Computed values

| crystal | symmetry | system | experiment | theory | mean atomic volume [Å3/atom] |
|---|---|---|---|---|---|
| LiBF₄ (lithium borofluoride) | P4̄3m | - | LiBF4 (P3121): volume = 12.67 Å³/atom (200 K, diffraction) | PET-MAD-S 1.6 (machine-learned potential) | 9.8 |
| CdHgS2 | P3m1 | - | - | PET-MAD-S 1.6 (machine-learned potential) | 25.8 |
| 8H-zinc monosulfide | P6₃mc | (0001)-plane biaxial strain: -3% | unstrained ZnS (8-layer polytype, P63mc): volume = 19.71 Å³/atom (diffraction) | Stillinger-Weber (force field) | 19.3 |
| Hf3SnO8 | Immm | - | - | r2SCAN+D3(BJ) | 12.4 |
| SnZnGe₂N₄ | Cm | - | - | DFT (PBEsol) | 13.3 |
| ordered Mg₀.₄Cd₀.₂Hg₀.₄S | I4̄m2 | - | - | MACE-MPA-0 (machine-learned potential) | 25.4 |
| Mg3ZnO4 | C2/m | C2/m order with 42% unlike pairs | - | DFT-LDA | 9.2 |
| LuRuB | P6̄2m | - | - | DFT (PBEsol) | 13.7 |
| ZrCuSiAs | P4/nmm | (001)-plane biaxial strain: +2% | - | r2SCAN meta-GGA | 16.5 |
| Cu2FeSnS4 | Fmm2 | +4.5% biaxial strain in the (100) plane | unstrained Cu2FeSnS4 (P-42m): volume = 19.84 Å³/atom (diffraction) | DFT-LDA | 19.2 |
| C14 TaCr₂ | - | at 20 gigapascals | TaCr2 (P63/mmc) at ambient pressure: volume = 14.11 Å³/atom (diffraction) | DFT (PBEsol) | 12.6 |
| Zr₃MoC₄ | C2/m | uniaxially strained by +4.5% along [001] | - | DFT (PBEsol) | 12.3 |